| Compound | Symmetry | Case | Theory | Result |
|---|---|---|---|---|
| W2TeI2 | Cmcm, No. 63 | - | HSE06 hybrid DFT | calculated band gap 1.04 eV |
| Pb3O5 | Cmce, No. 64 | (010) face | r2SCAN meta-GGA | adsorption energy of CO on a metal or metalloid ion -0.21 eV |
| Cd14TiTe16 | P-42m, No. 111 | - | r2SCAN+rVV10 | energy of formation -0.47 eV/atom |
| Ti4NbOs | C2/m, No. 12 | - | r2SCAN meta-GGA | volume 16.3 Å³/atom |
| KZr3O2N2 | P6_3mc, No. 186 | - | GGA-PBEsol | density 6.03 g/cm³; energy above competing phases 59 meV/atom; states at Fermi level 0.49 per eV per atom |
| Cs2Ba2Ca3H8S2 | I4/mmm, No. 139 | - | PBEsol ΔSCF, scaled to measurement | estimated energy of Ce³⁺'s lowest 4f-5d absorption 2.14 eV |
| VNi14Si | P4/mmm | - | r2SCAN meta-GGA | energy of formation -0.13 eV/atom |
| Cs3NaCd4Te6 | F222 | - | r2SCAN+rVV10 | energy of formation -0.90 eV/atom |
| ScVRu2 | Fm-3m | - | r2SCAN meta-GGA | shear modulus 95 GPa; Young's modulus 247 GPa |
| TiAl8C7 | R-3m, No. 166 | - | HSE06 hybrid DFT | calculated band gap 0.15 eV |
| Mg15Zn4O19 | C2/m, No. 12 | - | HSE06 hybrid DFT | volume 9.4 Å³/atom |
| MgGa2S4 | Pnma | - | r2SCAN+rVV10 | energy of formation -1.05 eV/atom |